Calculated properties

We ran PBEsol on Ti$_3$Si$_5$C$_8$ (P3m1, No. 156) and found that its volume is 11.3 Å³ per atom.

When Ta$_7$Cu$_6$ (R$\bar{3}$m, No. 166) is calculated with PBEsol, the volume is 14.7 Å³ per atom.

We ran r2SCAN on ZrScTi2Ni8Ga4 (I4/mmm) and found that its volume is 13.1 Å³ per atom.

We ran TM on TiTaMoCo (F$\bar{4}$3m, No. 216) and found that its volume is 14.7 Å³ per atom.

We ran PBEsol on Cd2BiPO6 (Cmc21) and found that its volume is 13.4 Å³ per atom.

We ran MACE-MPA-0 (machine-learned potential) on calcium tungsten oxide (I4$_1$/a, No. 88) (under uniaxial strain of -1.5% in the [001] direction) and found that its volume is 13.6 Å³ per atom. In the lab, unstrained CaWO4 (I41/a) shows a volume of 13.04 Å³/atom (298 K, diffraction).

When Ag4AlGa3S8 (C2) is calculated with SevenNet-l3i5 (machine-learned potential), the volume is 22.1 Å³ per atom.

We ran vdW-DF on NbPt$_6$Sn (P4/mmm, No. 123) and found that its volume is 17.3 Å³ per atom.